Calculated properties

Crystal; Symmetry; Functional; Result; expt.
chalcopyrite cadmium germanium diphosphide; I-42d, tetragonal; TASK; "onset of strong absorption (10 per μm) 2.528 eV; reflectance at 589 nm 31.50 %; refractive index at 589 nm 3.555; extinction coefficient at 589 nm 0.095; refractive index at 193 nm 1.970; extinction coefficient at 193 nm 2.447"; refractive index = 3.15 (chalcopyrite, at 10600 nm)
chromium monoboride; Cmcm, orthorhombic; PBEsol; "lattice constant a 2.893 Å; lattice constant b 7.773 Å; lattice constant c 2.894 Å; density 6.410 g/cm³; mean distance to the nearest neighbour 1.953 Å; shortest distance between two atoms 1.767 Å"; a = 2.972, b = 7.865, c = 2.93 Å (powder, X-ray diffraction, on the paper's own axes), density = 6 g/cm³